First-principles data

With r2SCAN, we obtain for P substituting for Sb (next to 4 In) in In3Ga3As4Sb2 [Pmm2] (1 in 4) a unit-cell edge length a of 4.228 Å, a cell parameter along the b axis of 4.229 Å, a c of 18.01 Å, a ⟨d⟩ from the doped site to its 4 NNs of 2.560 Å and a change in average atomic volume of -2.813 %. Calculations on the (11-20) Al<sub>4</sub>N<sub>2</sub>PAs surface [P3m1] (7.0 Å film) with LDA yield a VBM depth below vacuum of 5.18 eV. With rSCAN, we obtain for InSb4Te7 [P-3m1] an electronic DOS in a window of about ±0.4 eV centered on the Fermi energy of 0.234 states/eV per atom. With PBEsol+D3(BJ), we obtain for In<sub>12</sub>Ga<sub>3</sub>SiN<sub>14</sub> [I-4] a computed ε(lowest unoccupied) − ε(highest occupied) of 0.000 eV. With MACE-MPA-0 (machine-learned potential), we obtain for the (100) SrAuAs surface [I4<sub>1</sub>md] (8.8 Å film) a surface energy γ of 0.77 J/m². Calculations on a Ru substitutional on Ti (RuTi) in L21 TiCu<sub>2</sub>Al (1 in 8) with OFR2 yield an electronic DOS in a window of about ±0.4 eV centered on the Fermi energy of 0.512 states/eV per atom. With HSE06, we obtain for a Br substitutional on Se (BrSe) (5-fold site) in BaBiSe<sub>3</sub> [P-1] (1 in 18) a computed width of the largest electronic gap close to E<sub>F</sub> of 0.903 eV and a computed ε(lowest unoccupied) − ε(highest occupied) of 0.000 eV. Measurements on undoped BaBiSe3 (orthorhombic BaBiSe3 type, P212121) find a band gap of 0.9 eV (powder, 300 K, diffuse reflectance). Calculations on a neutral Y-on-In antisite (YIn) (site 2 of 2) in KYIn<sub>2</sub>Br<sub>6</sub> [R3] (30-atom cell, from the pure elements) with MACE-MPA-0 (machine-learned potential) yield a formation enthalpy of -0.67 eV.